tetragonal Al₂VTi (I4/mmm, No. 139), (100) surface plane, d_slab = 5.8 Å by PBEsol => surface energy per unit area 1.97 J/m^2
triclinic WTa (P1̄, No. 2), (100) surface plane, d_slab = 10.5 Å by PBEsol => surface energy per unit area 3.44 J/m^2
hexagonal Hf₂S (P6₃/mmc, No. 194), Mg-on-Hf substitution, 1 of 16 replaced by optPBE-vdW => electronic DOS in a window of about ±0.4 eV centered on the Fermi energy 0.361 states/eV per atom
rhombohedral B₅SbAs₄ (R3m, No. 160), (112̄0) surface plane, d_slab = 5.2 Å by r2SCAN => calculated VBM–CBM gap 0.00 eV
orthorhombic Zn₂Cd₃S₃Se₂ (Imm2, No. 44), (100) surface plane, d_slab = 4.0 Å by PBEsol => ionization energy 5.67 eV
Hf5Ru4Co (P4/mmm), (110) surface, 9.1 Å film by HSE06 => electron work function 4.40 eV
trigonal HgScRbBr₆ (P312, No. 149), (112̄0) surface plane, d_slab = 14.1 Å by HSEsol (remark: doubtful: it includes the strain energy of another functional's geometry) => surface energy per unit area 0.11 J/m^2
Pd3Au2SnAs2 (Cm) by PET-MAD-S 1.6 (machine-learned potential) (remark: doubtful: it relaxed to a cell whose proportions differ from the given one's by over 8%) => cell volume per atom 18.1 Å^3/atom
Ti2InN (P63/mmc), (10-10) surface, 5.3 Å film by HISS => electron work function 4.09 eV
CrTi2Ge2 (P4/mbm), Zr substituting for Ti, 1 in 12 by r2SCAN => electronic DOS in a window of about ±0.4 eV centered on the Fermi energy 0.515 states/eV per atom
cubic ordered Mg₀.₇₅Zn₀.₂₅O (P4̄3m, No. 215), neutral Zn-on-Mg antisite, 32-atom host supercell, chemical potentials taken from the elemental phases by MACE-MPA-0+D3(BJ) (machine-learned potential) => ΔEf 2.46 eV
TiEuO₃Cl, film with its surfaces parallel to the (100) planes, approx. thickness 9 Å, Se instead of the outermost O by HSE06 => net spin moment 1.00 μB/atom
Pt₅Rh₄, film with its surfaces parallel to the (110) planes, ≈12-Å-thick layer, film plane {100} in the underlying cubic frame, outermost Pt exchanged for Ir by HSE06 => electronic DOS in a window of about ±0.2 eV centered on the Fermi energy 1.017 states/eV per atom
trigonal VTa₅CN₅ (P3m1, No. 156), W-on-vanadium substitution, 1 of 4 replaced by HSE06 => electronic DOS in a window of about ±0.4 eV centered on the Fermi energy 0.169 states/eV per atom
tetragonal Cu₄ScP₂ (P4₂/mnm, No. 136), neutral P-on-Cu antisite, 28-atom host supercell, chemical potentials taken from the elemental phases by r2SCAN => ΔEf 1.95 eV
Mg2SiO4 (Cmc21), Rh substituting for Si, 1 in 6 by MACE-MPA-0 (machine-learned potential) => energy of substitution 5.26 eV
tetragonal RuMnLaP₂ (I4̄m2, No. 119), (100) surface plane, d_slab = 4.0 Å by PBEsol => electronic DOS in a window of about ±0.2 eV centered on the Fermi energy 0.576 states/eV per atom, spin polarisation in the vicinity of the Fermi level -20.32 %, maximum atom-resolved spin moment 1.958 Bohr magnetons
tetragonal CuRu₂Sc₃ (P4/mmm, No. 123), Ni-on-Ru substitution, 25% Ni doping by PBEsol => electronic DOS in a window of about ±0.4 eV centered on the Fermi energy 0.575 states/eV per atom
orthorhombic Sn₂Zn₂La₃ (Immm, No. 71) by PBEsol => minimum optical phonon frequency ω_min at the Γ point (imaginary modes negative) 38.84 1/cm
monoclinic Al₂Ga₂InP₅ (Cm, No. 8) by MACE-MPA-0 (machine-learned potential) => cell volume per atom 21.9 Å^3/atom
tetragonal AlAgSe₂ (P4̄m2, No. 115), Pb-on-Ag substitution, 1 of 8 replaced by LDA (remark: doubtful: it includes the strain energy of another functional's geometry) => energy of substitution 1.52 eV
Sc4RuAg3 (P4/mmm), (110) surface, 11.5 Å film by PBEsol => surface energy per unit area 1.43 J/m^2
tetragonal RuTa₂ (P4/mmm, No. 123), (110) surface plane, d_slab = 4.5 Å by r2SCAN+D3(BJ) => surface energy per unit area 2.97 J/m^2
tetragonal InNb (I4/mmm, No. 139), neutral interstitial N atom, 24-site supercell, μ_Nb at the Nb-rich limit by mBEEF (remark: doubtful: it includes the strain energy of another functional's geometry) => ΔEf -0.73 eV
cubic ordered Mn₃Si₀.₇₅Ge₀.₂₅ (Pm3̄m, No. 221) by PBEsol+DMFT => long-time d-shell moment in the paramagnet (maximum over sites) 2.297 Bohr magnetons, largest instantaneous d-shell moment m_inst 2.745 Bohr magnetons
rhombohedral CuRh₃ (R3̄m, No. 166) by PET-OMAD-S (machine-learned potential) => enthalpy of formation 0.03 eV/atom
Sc3RhNi2 (P4/mmm) by PET-OMat-S (machine-learned potential) => bulk elastic modulus 113 GPa
orthorhombic SnGaIrCa (Cmc2₁, No. 36) by PET-OMAD-S (machine-learned potential) (remark: without LO-TO splitting) => top zone-centre optical mode 212 1/cm
tetragonal CoCu₂Sr₂O₂Se₂ (I4/mmm, No. 139), (100) surface plane, d_slab = 5.8 Å by PBEsol => electronic DOS in a window of about ±0.2 eV centered on the Fermi energy 0.368 states/eV per atom, spin polarisation in the vicinity of the Fermi level -48.45 %, maximum atom-resolved spin moment 2.019 Bohr magnetons
hexagonal Sn₃Ti₅ (P6₃/mcm, No. 193), Bi-on-Ti substitution (8-fold site), 1 of 20 replaced by r2SCAN+rVV10+SOC => energy of substitution 3.62 eV
monoclinic PtSe₂ (C2/m, No. 12) by r2SCAN+D3(BJ) => cell volume per atom 21.8 Å^3/atom [experimental value: PtSe2 (P-3m1): volume = 20.18 Å³/atom (diffraction)]
Sc2GaAl2N5 (R-3m) by r2SCAN => enthalpy of formation -1.41 eV/atom